Al₇As₅Sb₂ (R3m), at 3 GPa / PET-OMat-S (machine-learned potential) / volume 24.2 Å³/atom
As4Se5 (P21/m) / PBEsol+D3(BJ) / mean electron effective mass 0.38 m_e
ZrTa₃Ga₂ intermetallic (Fmm2) / r2SCAN+SOC / formation energy -0.36 eV/atom
Ca2Cu3 (Immm) / PET-OMat-S (machine-learned potential) / lowest optical phonon at the zone centre (negative if imaginary) 87.98 cm⁻¹
FeCo₂GaC (iron cobalt gallium carbide) (P4/mmm) / PBEsol+DMFT / calculated band gap 0.00 eV
Hf4RhIn (P4/mmm) / HSE06 hybrid DFT / volume 20.5 Å³/atom
Ba₃Zn₂ intermetallic (P3̄m1) / WC / formation energy 0.18 eV/atom
HfCu₂ intermetallic (P6/mmm), +2.25% biaxial strain in the (0001) plane / HSEsol / volume 15.1 Å³/atom
chalcopyrite zinc tin antimonide, -1% uniaxial strain along [110] / DFT (PBEsol) / lowest optical phonon at the zone centre (negative if imaginary) 42.87 cm⁻¹
half-Heusler lithium zinc arsenide (F4̄3m) / DFT (PBEsol) / density 4.809 g/cm³ / mean distance to the nearest neighbour 2.546 Å / lattice constant a 5.881 Å / mean distance from the As site to its 8 nearest neighbours 2.546 Å; vs experiment: density 4.58 g/cm³ (zincblende), a = 5.924 Å (fluorite)
BC8 elemental silicon / BEEF-vdW / volume 18.5 Å³/atom; vs experiment: volume 18.26 Å³/atom (diffraction)
InGaSc₄N₆ (indium gallium scandium nitride) (Cm) / DFT (PBEsol) / volume 13.0 Å³/atom